How well do first-principles methods describe YCuAl (P-62m)?

Lattice constant a: measured: 7.042 Å (polycrystal, X-ray powder diffraction); 7.033 Å (Single-crystal X-ray diffraction); 7.046 Å (hexagonal ZrNiAl type, 300 K, powder XRD); 7.036 Å (Fe2P type) | calculated: r²SCAN 7.155 Å; GGA-PBEsol 6.985 Å
Lattice constant c: measured: 4.03 Å (Fe2P type); 4.038 Å (hexagonal ZrNiAl type, 300 K, powder XRD); 4.032 Å (polycrystal, X-ray powder diffraction) | calculated: GGA-PBEsol 3.844 Å; r²SCAN 3.858 Å